## LaNiRhSn2 [No. 129], (001) plane strained biaxially by -4.5%, remaining dimensions unchanged
PBEsol results
ΔE vs. the undeformed cell: 74.11 meV/atom
average in-plane stress (tensile positive): -14.28 GPa

## Zr3O [P-31c]
SevenNet-l3i5 (machine-learned potential) results
volume per atom: 18 Å3/atom
observed: Zr3O (R-3c): volume = 17.83 Å³/atom (diffraction)